DFT results

Crystal; Space group; System; Method; Remark; Result; experiment
BiO(IO3); Pca21; -; DFT-r2SCAN; -; formation energy -0.79 eV per atom; -
cobalt triantimonide skutterudite; -; -; PBE+U; without LO-TO splitting; highest zone-center phonon 261 cm⁻¹; highest zone-centre phonon = 275 cm⁻¹ (infrared reflectivity)
perovskite barium zirconium sulfide; -; -; DFT-PBEsol; -; "lattice constant a 7.072 Å; lattice constant b 9.911 Å; lattice constant c 6.923 Å"; a = 7.053, b = 9.973 Å (orthorhombic distorted perovskite (GdFeO3 type), powder, Pnma setting, X-ray diffraction, on the paper's own axes)
spinel nickel chromite; Fd-3m, cubic; -; LAK; -; "elastic constant C33 256 GPa; elastic constant C44 85.6 GPa; elastic constant C66 85.6 GPa"; C44 = 83.5 GPa (spinel)
wurtz-stannite AgCd₂GaS₄; -; -; HSE06+D3; -; volume 22.7 Å³ per atom; volume = 23.30 Å³/atom (293 K, diffraction)
Ruddlesden-Popper strontium orthotitanate; -; -; HSEsol; of the electrons alone, at long wavelengths; "refractive index 2.06; birefringence 0.0289"; -
D019 Sc₃In; -; -; AM05; -; spin moment of Sc 0.26 μB; ordered moment = 0.045 μB (for Sc, zero-field magnetization extrapolated to T = 0)
D024 HfPd₃; -; -; SCAN; -; volume 15.5 Å³ per atom; volume = 15.57 Å³/atom (diffraction)
rock-salt uranium monoxide; -; -; HSE06+D3; -; magnetic moment 1.08 μB per atom; -
HoVO₄ (holmium orthovanadate); I4₁/amd, tetragonal; -; HSE06+D3; -; formation energy -3.15 eV per atom; -
La₃Si₂; P4/mbm, tetragonal; -; DFT-HSE06; -; magnetic moment 0.16 μB per atom; -
γ-copper(I) bromide; F-43m, cubic; structure relaxed at the r²SCAN level; DFT-HSE06; -; calculated least direct gap 2.20 eV; band gap = 2.94 eV (298 K)
B1 barium telluride; -; -; BLYP; -; calculated band gap 1.86 eV; -
RbAg2SbS4; P3221; on the r2SCAN+rVV10 structure; DD-RSH-CAM with spin-orbit coupling; -; calculated least direct gap 2.50 eV; -
chalcopyrite silver gallium sulfide; -; structure relaxed at the r²SCAN level; r²SCAN with independent particles and G0W0's gap, at long wavelengths; -; refractive index 2.41; refractive index = 2.32 (chalcopyrite)
KV₂O₄(IO₃)₃; Ima2, orthorhombic; -; vdW-DF-cx; -; calculated band gap 1.45 eV; -
Ce₃Ga₃Ge₂O₁₀S₃; P-62c, hexagonal; -; vdW-DF3-opt2; -; volume 15.6 Å³ per atom; -
ZnWO4; P2/c; -; DFT (LDA); without LO-TO splitting; highest zone-center phonon 897 cm⁻¹; highest zone-centre phonon = 906 cm⁻¹ (Raman spectroscopy)
β-germanium disulfide; P2₁/c, monoclinic; -; DFT-r2SCAN; -; "lattice constant a 6.799 Å; lattice constant b 16.336 Å; lattice constant c 12.119 Å; cell angle β 91.09 degrees"; a = 6.695, b = 16.037, c = 11.423 Å (monoclinic layered, single crystal, 300 K, single-crystal X-ray diffraction, on the paper's own axes)
orthorhombic osmium diboride; -; -; r²SCANh; -; formation energy -0.26 eV per atom; -
HfRh; Pm-3m, cubic; -; DFT-HSE06; -; volume 17.1 Å³ per atom; volume = 16.80 Å³/atom (diffraction)
hexagonal close-packed thallium; -; -; rev-vdW-DF2; -; "longitudinal speed of sound 1.89 km/s; transverse speed of sound 0.766 km/s; Debye temperature 81.1 K"; longitudinal speed of sound = 1.63 km/s (293 K), transverse speed of sound = 0.48 km/s, Debye temperature = 96 K (hexagonal)
xenotime terbium phosphate; -; -; RPBE; the highest of several in any direction; LO phonon at Γ 1113 cm⁻¹; -
LiSrBO3; P21/c; -; DFT-r2SCAN; -; calculated least direct gap 5.41 eV; -
MnI₂ (manganese(II) iodide); P-3m1, trigonal; -; BEEF-vdW; -; spin moment of Mn 4.50 μB; ordered moment = 4.6 μB (hexagonal, for Mn, neutron diffraction)
CeAl₂ (cerium dialuminide); Fd-3m, cubic; -; r²SCAN+rVV10; -; lattice constant a 7.960 Å; a = 8.06 Å (C15 (Cu2Mg type), diffraction)
covellite copper(II) sulfide; P6₃/mmc, hexagonal; -; vdW-DF2; -; magnetic moment 0.00 μB per atom; -
fangite (Tl₃AsS₄); -; -; r²SCAN-L; -; volume 28.8 Å³ per atom; volume = 27.39 Å³/atom (diffraction)
gamma-Ni₃₁Si₁₂; -; -; r²SCAN0; -; magnetic moment 0.01 μB per atom; -
CaAl₄O₇ (calcium dialuminate); C2/c, monoclinic; -; SCAN; -; calculated least direct gap 4.74 eV; -
BiTeCl (bismuth tellurochloride); P6₃mc, hexagonal; structure relaxed with r2SCAN+rVV10; DFT-HSE06; -; calculated band gap 1.80 eV; band gap = 0.7 eV (polar hexagonal layered, optical spectroscopy)
SbTeI; C2/m; -; r²SCAN+rVV10; -; cohesive energy 2.51 eV per atom; -